DFT results

When Sc3BTl (Pm-3m) is measured, a = 4.52 Å (diffraction). DFT-PBE gives cubic Sc3BTl (Pm-3m, #221) a ρ of 5.631 g/cm^3, an average distance from each atom to its closest neighbor of 2.540 angstrom, a unit-cell parameter a of 4.691 angstrom and a mean bond length between the Tl site and its 12 nearest neighbours of 3.317 angstrom.
DFT-PBE gives tetragonal V2OSeI2 (P4mm, #99) a ρ of 5.048 g/cm^3, an average distance from each atom to its closest neighbor of 2.554 angstrom, a unit-cell parameter a of 3.954 angstrom, a cell length c of 9.484 angstrom and a mean bond length between the V site and its 2 nearest neighbours of 1.978 angstrom.
DFT-PBEsol gives orthorhombic Sn2CuAuAg4 (Amm2, #38) a ρ of 10.96 g/cm^3, an average distance from each atom to its closest neighbor of 2.849 angstrom, a unit-cell parameter a of 4.673 angstrom, a unit-cell edge length b of 5.784 angstrom, a cell length c of 10.42 angstrom and a mean bond length between the Ag site and its 12 nearest neighbours of 2.919 angstrom.
PBE+D3(BJ) gives tetragonal Fe4STe3 (P4mm, #99) a ρ of 6.831 g/cm^3, an average distance from each atom to its closest neighbor of 2.395 angstrom, a unit-cell parameter a of 3.615 angstrom, a cell length c of 11.87 angstrom and a shortest Fe–X distance (X any atom) of 2.147 angstrom.
Experimentally, SrNbO3 (Pm-3m) has a = 4.023 Å (cubic perovskite). DFT-PBE gives cubic perovskite SrNbO3 (Pm-3m) a ρ of 5.688 g/cm^3, an average distance from each atom to its closest neighbor of 2.196 angstrom, a unit-cell parameter a of 4.056 angstrom and a mean bond length between the Nb site and its 6 nearest neighbours of 2.028 angstrom.
As measured, VO2 (P21/c) at ambient pressure has a density of 4.65 g/cm³ (specific gravity). DFT-PBE predicts that cubic VO2 (Fm-3m, #225) (at p = 3 GPa) has a ρ of 5.189 g/cm^3, an average distance from each atom to its closest neighbor of 2.050 angstrom and a shortest V–X distance (X any atom) of 2.050 angstrom.
DFT-PBE predicts that trigonal GaInAs2N4 (P3m1, #156) has a ρ of 5.687 g/cm^3, an average distance from each atom to its closest neighbor of 2.014 angstrom, a unit-cell parameter a of 3.646 angstrom, a cell length c of 9.901 angstrom and a mean bond length between the As site and its 4 nearest neighbours of 2.076 angstrom.
DFT-PBEsol gives hexagonal Pt5Y (P6/mmm, #191) a ρ of 16.65 g/cm^3, an average distance from each atom to its closest neighbor of 2.719 angstrom, a unit-cell parameter a of 5.276 angstrom, a cell length c of 4.403 angstrom and a mean first-shell distance at the Pt site of 2.664 angstrom.
Experimentally, TiN (Fm-3m) has a density of 5.4 g/cm³ (cubic (fcc)) and a = 4.249 Å. DFT-PBEsol predicts that rock-salt TiN (Fm-3m, #225) has a ρ of 5.528 g/cm^3, an average distance from each atom to its closest neighbor of 2.102 angstrom, a unit-cell parameter a of 4.205 angstrom and a mean bond length between the N site and its 6 nearest neighbours of 2.102 angstrom.
DFT-PBEsol gives trigonal ZnCuO2 (P3m1, #156) a ρ of 5.795 g/cm^3, an average distance from each atom to its closest neighbor of 1.941 angstrom, a unit-cell parameter a of 3.183 angstrom, a cell length c of 5.254 angstrom and a shortest Cu–X distance (X any atom) of 1.934 angstrom.
DFT-PBEsol predicts that tetragonal Mg5Se4Te (I-4m2, #119) has a ρ of 3.414 g/cm^3, an average distance from each atom to its closest neighbor of 2.598 angstrom, a unit-cell parameter a of 4.280 angstrom, a cell length c of 30.01 angstrom and a mean bond length between the Mg site and its 4 nearest neighbours of 2.615 angstrom.
DFT-PBEsol gives tetragonal Bi2PbHg (P4/mmm, #123) a ρ of 12.03 g/cm^3, an average distance from each atom to its closest neighbor of 3.308 angstrom, a unit-cell parameter a of 4.054 angstrom, a cell length c of 6.934 angstrom and a mean bond length between the Hg site and its 14 nearest neighbours of 3.539 angstrom.
DFT-PBE gives monoclinic Nb2S5 (C2, #5) a ρ of 3.050 g/cm^3, an average distance from each atom to its closest neighbor of 2.296 angstrom, a unit-cell parameter a of 10.35 angstrom, a unit-cell edge length b of 6.636 angstrom, a cell length c of 7.270 angstrom and a conventional unit-cell parameter β of 131.0 deg.
When NbYBa2O6 (Fm-3m) is measured, the density is 6.11 g/cm³ and a = 8.432 Å (diffraction). DFT-PBE gives cubic NbYBa2O6 (Fm-3m, #225) a ρ of 5.933 g/cm^3, an average distance from each atom to its closest neighbor of 2.235 angstrom, a unit-cell parameter a of 8.520 angstrom and a mean bond length between the Y site and its 6 nearest neighbours of 2.250 angstrom.
When MnS (α, cubic, Fm-3m) is measured, the density is 4 g/cm³ (298 K). DFT-PBE predicts that hexagonal MnS (P63/mmc, #194) (remark: not the ground state) has a ρ of 4.427 g/cm^3, an average distance from each atom to its closest neighbor of 2.537 angstrom, a unit-cell parameter a of 3.613 angstrom, a cell length c of 5.773 angstrom and a mean bond length between the S site and its 6 nearest neighbours of 2.537 angstrom.
DFT-PBE gives orthorhombic NbPb2ScO6 (Amm2, #38) a ρ of 7.503 g/cm^3, an average distance from each atom to its closest neighbor of 2.042 angstrom, a unit-cell parameter a of 8.105 angstrom, a unit-cell edge length b of 5.883 angstrom, a cell length c of 6.018 angstrom and a mean bond length between the Nb site and its 4 nearest neighbours of 1.915 angstrom.
PBE+D3(BJ) gives 2H-WSSe a ρ of 8.793 g/cm^3 and an average distance from each atom to its closest neighbor of 2.452 angstrom.
PBE+D3(BJ) predicts that Nb3MoS5Se3 (Cm) has a ρ of 5.543 g/cm^3, an average distance from each atom to its closest neighbor of 2.470 angstrom, a unit-cell parameter a of 24.89 angstrom, a unit-cell edge length b of 3.313 angstrom, a cell length c of 5.741 angstrom and a conventional unit-cell parameter β of 102.3 deg.
DFT-PBEsol gives hexagonal PdCoSi (P-62m, #189) (ferromagnetic (0001) planes stacked antiferromagnetically) a ρ of 8.768 g/cm^3 and an average distance from each atom to its closest neighbor of 2.324 angstrom.
rev-vdW-DF2 predicts that orthorhombic AlGaB2P4 (Imm2, #44) has a ρ of 2.501 g/cm^3, an average distance from each atom to its closest neighbor of 2.097 angstrom, a unit-cell parameter a of 3.634 angstrom, a unit-cell edge length b of 14.05 angstrom, a cell length c of 6.297 angstrom and a mean bond length between the P site and its 3 nearest neighbours of 2.099 angstrom.
DFT-PBE gives hexagonal RuNbC (P-62m, #189) a ρ of 9.643 g/cm^3, an average distance from each atom to its closest neighbor of 2.338 angstrom, a unit-cell parameter a of 6.063 angstrom, a cell length c of 3.343 angstrom and a mean bond length between the Nb site and its 11 nearest neighbours of 2.612 angstrom.
DFT-PBEsol predicts that orthorhombic MnNbB2 (Amm2, #38) has a ρ of 7.206 g/cm^3, an average distance from each atom to its closest neighbor of 2.029 angstrom, a unit-cell parameter a of 3.026 angstrom, a unit-cell edge length b of 3.149 angstrom, a cell length c of 8.195 angstrom and a mean bond length between the Nb site and its 7 nearest neighbours of 2.338 angstrom.
DFT-PBEsol predicts that cubic NiHfGe (F-43m, #216) (-1% biaxial strain parallel to (001)) has a ρ of 10.77 g/cm^3, an average distance from each atom to its closest neighbor of 2.494 angstrom, a shortest Hf nearest-neighbour distance of 2.494 angstrom, a distance from Hf to its farthest first-shell neighbor of 2.494 angstrom and an out-of-plane strain normal to (001) of 0.764 %.
DFT-PBE predicts that tetragonal NbTiPb2O6 (P4/mmm, #123) has a ρ of 8.260 g/cm^3, an average distance from each atom to its closest neighbor of 2.157 angstrom, a unit-cell parameter a of 4.031 angstrom, a cell length c of 8.056 angstrom and a mean bond length between the Pb site and its 12 nearest neighbours of 2.852 angstrom.
DFT-PBEsol gives CaTaTe3 (P63/mmc) a ρ of 6.884 g/cm^3, an average distance from each atom to its closest neighbor of 2.945 angstrom, a unit-cell parameter a of 7.593 angstrom, a cell length c of 5.834 angstrom and a mean bond length between the Ca site and its 12 nearest neighbours of 3.668 angstrom.
In experiments on ZrSe2 (P-3m1), the density is 5.47 g/cm³. DFT-PBEsol predicts that ZrSe2 (P21/c) has a ρ of 6.071 g/cm^3, an average distance from each atom to its closest neighbor of 2.651 angstrom, a unit-cell parameter a of 6.291 angstrom, a unit-cell edge length b of 6.675 angstrom, a cell length c of 6.561 angstrom and a conventional unit-cell parameter β of 98.26 deg.
DFT (LDA) predicts that tetragonal TiZrCd2O4S2 (I4mm, #107) has a ρ of 5.291 g/cm^3, an average distance from each atom to its closest neighbor of 2.113 angstrom, a unit-cell parameter a of 5.321 angstrom, a cell length c of 10.91 angstrom and a mean bond length between the Cd site and its 4 nearest neighbours of 2.449 angstrom.
DFT-PBEsol predicts that trigonal Al3As2Sb (P3m1, #156) has a ρ of 3.914 g/cm^3, an average distance from each atom to its closest neighbor of 2.493 angstrom, a unit-cell parameter a of 4.129 angstrom, a cell length c of 10.13 angstrom and a mean bond length between the Al site and its 4 nearest neighbours of 2.532 angstrom.
rVV10 predicts that tetragonal MgSn2Cd3Se6 (P4mm, #99) has a ρ of 5.190 g/cm^3, an average distance from each atom to its closest neighbor of 2.794 angstrom, a unit-cell parameter a of 5.298 angstrom, a cell length c of 12.23 angstrom and a mean bond length between the Se site and its 4 nearest neighbours of 2.803 angstrom.
DFT-PBEsol gives tetragonal SnHfO4 (P-4m2, #115) a ρ of 8.939 g/cm^3, an average distance from each atom to its closest neighbor of 2.038 angstrom, a unit-cell parameter a of 3.558 angstrom, a cell length c of 5.299 angstrom and a mean bond length between the O site and its 2 nearest neighbours of 2.038 angstrom.
DFT-PBEsol predicts that InAl3O6 (R3) has a ρ of 5.117 g/cm^3, an average distance from each atom to its closest neighbor of 1.898 angstrom, a unit-cell parameter a of 4.963 angstrom, a cell length c of 13.32 angstrom and a mean bond length between the In site and its 6 nearest neighbours of 2.169 angstrom.
In the lab, TiPbO3 (P4mm) shows a density of 7.72 g/cm³ (ceramic) and a = 3.904, c = 4.15 Å (tetragonal perovskite, 298 K). DFT-PBEsol gives tetragonal TiPbO3 (P4mm, #99) a ρ of 7.954 g/cm^3, an average distance from each atom to its closest neighbor of 1.992 angstrom, a unit-cell parameter a of 3.864 angstrom, a cell length c of 4.237 angstrom and a mean bond length between the Pb site and its 8 nearest neighbours of 2.639 angstrom.